| crystal | symmetry | system | method | V/N [Å^3/atom] | experimental value |
|---|---|---|---|---|---|
| AgYAl | P63/mmc | - | HSEsol+SOC | 21.2 | - |
| RbK2ScCl6 | R-3 | +1.5% axial strain in the [11-20] direction | DFT-PBEsol | 31.5 | - |
| CuCoS2 | P21/m | - | optB88-vdW | 16.3 | - |
| MgZrIrIn | F-43m | -1.5% equibiaxial strain in (001) | hybrid DFT (HSE06) | 17.7 | - |
| t-selenium | - | - | r2SCAN+D3(BJ) | 27.0 | volume 26.10 Å³/atom (diffraction) |
| ZrNbZn6 | P4/mmm | - | DFT (r2SCAN) | 15.6 | - |
| WSi | P4/nmm | +1% uniaxial strain along [100] | OFR2 | 14.0 | - |
| ordered Mg0.5Zn0.5O | P4/mmm | under 10 GPa pressure | rigid-ion Morse (force field) | 8.8 | - |